Computed values

crystal; symmetry; system; theory; remark; result; experiment
In4AgZr5(101); P4/mmm; thickness t = 9.2 Å; r2SCAN; -; DOS within ~0.2 eV of E_F 0.828 states/eV per atom; -
Ge2Si; C2; (100) surface, 8.3 Å film, hydrogen-capped; PBEsol; -; conduction band minimum below the vacuum level 3.45 eV; -
CuNi2Ti(100); Pmmn; thickness t = 6.3 Å; r²SCAN+rVV10; -; DOS within ~0.2 eV of E_F 0.406 states/eV per atom; -
FeCd4OSe4(100); I-4; thickness t = 18.1 Å; r²SCAN+rVV10; -; "DOS within ~0.2 eV of E_F 0.127 states/eV per atom; spin polarization P close to the Fermi level -91.91 %; maximum site-projected spin moment 3.423 μ_B"; -
YbTl3; Pm-3m; -; SevenNet-l3i5 (machine-learned potential); -; formation energy from the elements -0.28 eV per atom; formation enthalpy -26.21 kcal/mol (AuCu3 type, 298 K, DTA)
ZnAl5; P2/m; -; M06-SX; -; computed E_g 0.00 eV; -
Ag7Au3; P-1; In-on-Au substitution (next to 10 Ag and 2 Au), sublattice concentration 1/9; r2SCAN; -; DOS within ~0.4 eV of E_F 0.252 states/eV per atom; -
Al2SrBa2As4(010); C2/m; thickness t = 4.2 Å; HSE12s; -; computed minimum direct energy gap 1.774 eV; -
Zn2NbTi; P4/mmm; neutral N interstitial defect, supercell of 32 atoms; PBEsol; -; DOS within ~0.4 eV of E_F 0.646 states/eV per atom; -
Te2SeO7; Pmn21; sheet, 2 layers; PBEsol+D3; -; computed E_g 3.09 eV; -
ordered Sc2In0.5Al0.5; -; slab cut parallel to the (11-20) plane, thickness ~7 Å, Ga replacing the outermost Al atoms; r2SCAN; -; DOS within ~0.2 eV of E_F 1.199 states/eV per atom; -
C40 NbSi2; P6422; (11-20) surface, 6.4 Å film; LDA; -; WF 4.28 eV; NbSi2 (P6222): work function 4.18 eV (298 K)
Ni7Ta6(10-11); R-3m; thickness t = 8.2 Å; r2SCAN; -; WF 4.33 eV; -
Sn4Ir3RhBa2; P-4m2; neutral Sn vacancy (site 3 of 3), supercell of 30 atoms; r2SCAN; -; DOS within ~0.4 eV of E_F 0.527 states/eV per atom; -
germanium carbide; P-6m2; Sn-on-Ge substitution (3-fold site), sublattice concentration 1/16; HSE06; -; "computed width of the largest electronic gap close to E_F 1.193 eV; computed occupied-unoccupied gap 1.193 eV"; -
Ga2MoTi3; P4/mmm; Al-on-Ga substitution, sublattice concentration 1/8; PBEsol; -; DOS within ~0.4 eV of E_F 0.714 states/eV per atom; -
CuGdS2(110); P2_1/c; thickness t = 9.3 Å; PBEsol; -; "mean nearest-neighbour distance 2.374 Å; extent of the slab's atomic coordinates along the surface normal 9.218 Å; smallest interatomic separation 2.201 Å"; -
Al3Sc2Ge2; C2/m; -; r2SCAN; -; formation energy from the elements -0.53 eV per atom; -
W4MoTa3B4; Amm2; -; r2SCAN; -; "ρ 15.39 g cm⁻³; mean nearest-neighbour distance 2.310 Å; length of lattice vector a 4.837 Å; cell length b 7.960 Å; lattice constant c 7.941 Å; average distance from Ta to its 15 nearest neighbors 2.819 Å"; -
In4Rh; P4/mmm; -; PET-MAD-S 1.6 (machine-learned potential); -; "stiffness matrix element C11 94.04 GPa; stiffness matrix element C12 46.24 GPa; stiffness matrix element C13 51.13 GPa; stiffness matrix element C33 166.1 GPa; stiffness matrix element C44 0.30 GPa"; -
Ir3Ru3W2; P-6m2; Ta-on-W substitution (site 1 of 2), sublattice concentration 1/6; r²SCAN+rVV10; -; DOS within ~0.4 eV of E_F 0.592 states/eV per atom; -
BiFe2SbO8; Immm; -; HSE12; not the ground state; cell volume per atom 11.4 Å^3/atom; -
Rh2BaB2(101); I4/mmm; thickness t = 3.7 Å; HISS+SOC; doubtful; WF 4.01 eV; -
Cu7Pd2(11-20); P-31m; thickness t = 9.0 Å; MACE-MPA-0 (machine-learned potential); -; E_surf 1.44 J/m2; -
Ga5HfMg2(100); I4/mmm; thickness t = 6.0 Å; HSE06; doubtful: it includes the strain energy of another functional's geometry; E_surf 1.01 J/m2; -
VTiZr3N5(010); Imm2; thickness t = 6.7 Å; PBEsol; not the ground state; "DOS within ~0.2 eV of E_F 0.546 states/eV per atom; maximum site-projected spin moment 0.000 μ_B"; -
tetragonal perovskite cesium strontium chloride(100); -; thickness t = 3.9 Å; HSE06; -; computed minimum direct energy gap 5.396 eV; -
spodumene (AlLiSi2O6); -; (001) slab, thickness t = 9.8 Å; PBEsol; -; ionisation energy 6.32 eV; -
Sn2SrSe3(10-10); P-3m1; thickness t = 7.4 Å; HSEsol; -; ionisation energy 5.20 eV; -
monoclinic TaBiBa2O6; -; -; r²SCAN+D3(BJ)-ATM; -; "computed width of the largest electronic gap close to E_F 2.819 eV; computed occupied-unoccupied gap 2.819 eV"; TaBiBa2O6 (R-3): band gap 3.2 eV (film, 40 nm, optical absorption)
magnesium boron nitride; P4/mmm; Be-on-Mg substitution (4-fold site), sublattice concentration 1/12; HSE06; doubtful: it includes the strain energy of another functional's geometry; ΔE_sub 0.77 eV; -
C40 niobium digermanide; -; W-on-Nb substitution, sublattice concentration 1/9; HSE06; -; ΔE_sub 1.57 eV; -